Calculated properties

Compound	Space group	Case	Theory	Remark	Result	measured
ZnI2O6	P21	(001) in-plane biaxial strain of +1.5%, no out-of-plane cell relaxation	DFT-r2SCAN	-	total energy per atom referenced to zero strain 1.257 meV/atom; mean biaxial stress (tension positive) 1.266 GPa	-
CaMg2Bi2	P-3m1	+1.5% uniaxial strain along [0001]	r2SCAN+D3(BJ)	doubtful	electron effective mass 0.29 m0	-
Tl2CO	P3m1	-	DFT-PBEsol	-	density of electronic states g(E) within roughly 0.2 eV on either side of the Fermi level 0.223 states/eV per atom; Fermi-surface average of vF 4.325 10⁵ m/s	-
MgTiO3	C2/m	+4.5% biaxial strain in the (001) plane, other dimensions held	DFT-PBEsol	without LO-TO splitting	ω_max(Γ) 766 1/cm	unstrained MgTiO3 (R-3): highest zone-centre phonon 714 cm⁻¹ (powder, 293 K, Raman spectroscopy)